{"formula": "ScCoIr2B2", "sg": "Cccm", "xc": "PET-OMat-S (machine-learned potential)", "remark": "doubtful: the cell and its end members may not have kept one structure", "energy of mixing from ScIr3B2 and ScCo3B2 in the P6/mmm structure [meV/atom]": -0.079}
{"formula": "Y2InCu3", "sg": "P4mm", "xc": "LAK", "density of states within about 0.2 eV of the Fermi level [states/eV per atom]": 0.573}
{"formula": "Zr3In3Al2", "sg": "P-62m", "xc": "DFT (PBEsol)", "bulk modulus [GPa]": 98}
{"formula": "TiSTe", "sg": "P3m1", "xc": "r²SCAN+rVV10", "density [g/cm³]": 4.807, "mean distance to the nearest neighbour [Å]": 2.531, "lattice constant a [Å]": 3.593, "lattice constant c [Å]": 12.82, "mean distance from the Ti site to its 3 nearest neighbours [Å]": 2.400}
{"formula": "NaLi2BiCl6", "sg": "R3", "xc": "HSE06 hybrid DFT", "lowest optical phonon at the zone centre (negative if imaginary) [cm⁻¹]": 65.52}
{"formula": "Pt3Ag2Cu", "sg": "P-3m1", "case": "[11-20] axis strained uniaxially by -2%", "xc": "DFT (PBEsol)", "density of states within about 0.2 eV of the Fermi level [states/eV per atom]": 0.407, "energy relative to the unstrained cell [meV/atom]": 5.379, "uniaxial stress, positive in tension [GPa]": -6.051}
{"formula": "Sr2Cd2SiGe", "sg": "P4mm", "xc": "HSE06 hybrid DFT", "density of states within about 0.2 eV of the Fermi level [states/eV per atom]": 0.160, "shear modulus (Hill average) [GPa]": 30.49, "Young's modulus (Hill average) [GPa]": 74.86, "elastic constant C11 [GPa]": 88.94, "elastic constant C12 [GPa]": 21.57, "elastic constant C13 [GPa]": 28.12}
{"formula": "TiNbSb", "sg": "I4mm", "xc": "DFT (PBEsol)", "phonon-limited resistivity at 300 K [μΩ cm]": 25.6}
{"formula": "IrPt5Ni3", "sg": "P31m", "xc": "TASK", "density of states within about 0.2 eV of the Fermi level [states/eV per atom]": 0.814, "spin polarisation near the Fermi level [%]": -48.24, "largest spin moment on one atom [μB]": 1.094}
{"formula": "HfNb2Si2C5", "sg": "P3m1", "xc": "DFT (PBEsol)", "formation energy [eV per atom]": 0.01}
{"formula": "PbCO2Cl", "sg": "C2/m", "case": "under biaxial strain of +2% in the (010) plane, other dimensions fixed", "xc": "r2SCAN meta-GGA", "mean distance to the nearest neighbour [Å]": 1.835, "shortest distance from Pb to its first shell of neighbours [Å]": 2.475, "longest distance from Pb to its first shell of neighbours [Å]": 2.835}
{"formula": "LiNiBr4", "sg": "I-4", "xc": "DFT (PBEsol)", "largest spin moment on one atom [μB]": 1.508}
{"formula": "CoPS", "sg": "Pmn21", "xc": "DFT (PBEsol)", "shear modulus (Hill average) [GPa]": 125.3, "Young's modulus (Hill average) [GPa]": 303.5, "Poisson's ratio (Hill average)": 0.211, "longitudinal speed of sound in a polycrystal [km/s]": 8.129, "transverse speed of sound in a polycrystal [km/s]": 4.920, "elastic Debye temperature [K]": 687.8}
{"formula": "V3Zn6Al2Ga", "sg": "C2/m", "xc": "HSE06 hybrid DFT", "volume [Å³ per atom]": 13.9}
{"formula": "RbLiCdO2", "sg": "P3m1", "xc": "DD-RSH-CAM", "theoretical smallest direct gap [eV]": 3.859}
{"formula": "MgZnCd2S3Se", "sg": "Cm", "xc": "DFT-LDA", "remark": "doubtful: it includes the strain energy of another functional's geometry", "formation energy [eV per atom]": -0.88}
{"formula": "LaPd4Ag2", "sg": "I4/mmm", "xc": "PET-OMAD-S (machine-learned potential)", "shear modulus (Hill average) [GPa]": 32.07, "Young's modulus (Hill average) [GPa]": 88.34, "elastic constant C11 [GPa]": 150.0, "elastic constant C12 [GPa]": 118.7, "elastic constant C13 [GPa]": 89.35, "elastic constant C33 [GPa]": 186.8}
{"formula": "CaCdO2", "sg": "R-3m", "xc": "SevenNet-l3i5 (machine-learned potential)", "remark": "without LO-TO splitting", "highest zone-center phonon [cm⁻¹]": 425}
{"formula": "Hf2SnS4TeSe", "sg": "Cm", "case": "+3.38% shear strain between [100] and [010]", "xc": "r²SCAN+D3(BJ)", "mean distance to the nearest neighbour [Å]": 2.568, "shortest distance from Te to its first shell of neighbours [Å]": 2.883, "longest distance from Te to its first shell of neighbours [Å]": 2.985}
{"formula": "Cd2SiO4", "sg": "I4/mmm", "xc": "HSE06 hybrid DFT", "theoretical band gap [eV]": 2.39}
{"formula": "Li2CdSiTe4", "sg": "I-42m", "xc": "PET-OMAD-S+D3(BJ) (machine-learned potential)", "bulk modulus [GPa]": 33}
{"formula": "Ti2Li", "sg": "I4/mmm", "xc": "PET-OMAD-S (machine-learned potential)", "lowest optical phonon at the zone centre (negative if imaginary) [cm⁻¹]": 172.2}
{"formula": "ScPd2Cu", "sg": "I4/mmm", "xc": "DFT (PBEsol)", "theoretical band gap [eV]": 0.00}
{"formula": "Sc2GeTe", "sg": "R-3m", "xc": "r2SCAN meta-GGA", "resistivity times mean free path, ρλ (along c) [10⁻¹⁶ Ω m²]": 66.23}
{"formula": "ZrPtNiZn", "sg": "I-4m2", "xc": "TPSS", "density of states within about 0.2 eV of the Fermi level [states/eV per atom]": 0.643, "mean Fermi velocity [10⁵ m/s]": 4.499}
{"formula": "LiCaZnF6", "sg": "P312", "case": "fixed LiSrZnF6 cell", "xc": "DFT (PBEsol)", "remark": "doubtful: a missing or small moment may come from starting with too little spin, or none", "density of states within about 0.2 eV of the Fermi level [states/eV per atom]": 1.115}
{"formula": "scheelite-type scandium vanadate", "sg": "I4_1/a", "case": "biaxially strained by -1% in the (110) plane", "xc": "DFT (PBEsol)", "theoretical smallest direct gap [eV]": 2.267, "observed": "unstrained ScVO4 (I41/amd): optical gap = 3.49 eV (77 K, lowest band of the luminescence excitation spectrum)"}
{"formula": "Mg2GeO4 (magnesium orthogermanate)", "sg": "P-3m1", "xc": "r²SCAN+D3(BJ)", "static dielectric constant": 7.8}
{"formula": "LaAg2Zn2", "sg": "Fmmm", "xc": "r²SCAN-L", "volume [Å³ per atom]": 21.0}
{"formula": "pyrochlore lutetium pyrogermanate", "sg": "Fd-3m", "xc": "DFT (PBEsol)", "lowest optical phonon at the zone centre (negative if imaginary) [cm⁻¹]": 52.99, "mean electronic relative permittivity": 4.491, "long-wavelength refractive index (mean over directions)": 2.119, "birefringence (extraordinary less ordinary index)": 0.000}
{"formula": "AgCuHgSnSe4", "sg": "I-4", "xc": "DFT (PBEsol)", "remark": "without LO-TO splitting", "highest zone-center phonon [cm⁻¹]": 220}
{"formula": "Rb2CaThS4", "sg": "P2/m", "xc": "optB88-vdW", "formation energy [eV per atom]": -2.06}